Computed values

Ni in Fm-3m by LDA -> incompressibility 259 GPa; vs measured: bulk modulus = 177 GPa (298 K)
alpha-Pt$_2$Si, at a pressure of 5 GPa by r2SCAN -> average volume per atom 15.2 Å^3/atom; vs measured: Pt2Si (I4/mmm) at ambient pressure: volume = 15.49 Å³/atom (diffraction)
ScYAl$_2$N$_4$ in Pm by PBE -> crystal density 3.875 g/cm3, average nearest-neighbor distance ⟨d$_{NN}$⟩ 1.967 Å, cell parameter a 5.087 Å, b-axis lattice constant 3.368 Å, unit-cell edge length c 6.099 Å, conventional-cell β 90.70 deg
ordered AlP$_{0.5}$As$_{0.5}$ in R3m, (0001)-plane biaxial strain: -1% by GFN1-xTB (tight binding) -> average volume per atom 21.1 Å^3/atom
Cu2PbSnTe4 in I-4, +0.8% biaxial strain in the (100) plane by PBEsol -> average volume per atom 31.9 Å^3/atom
ScAlO$_3$ in R3c, +3% biaxial strain parallel to (0001), zero out-of-plane strain by PBE -> average nearest-neighbor distance ⟨d$_{NN}$⟩ 1.970 Å, d$_{min}$(Sc–first shell) 2.128 Å, distance from Sc to its farthest first-shell neighbor 2.225 Å
In3Ag5O4 in C2/m, at 6 GPa by PET-OMat-S (machine-learned potential) (remark: doubtful: it relaxed to a cell whose proportions differ from the given one's by over 8%) -> average volume per atom 18.0 Å^3/atom
ordered Ta$_{0.2}$Nb$_{0.8}$C in P$\bar{6}$m2, fixed TaNb$_4$N$_5$ cell by optB88-vdW -> DOS near E$_F$ (about ±0.2 eV) 0.734 states/eV per atom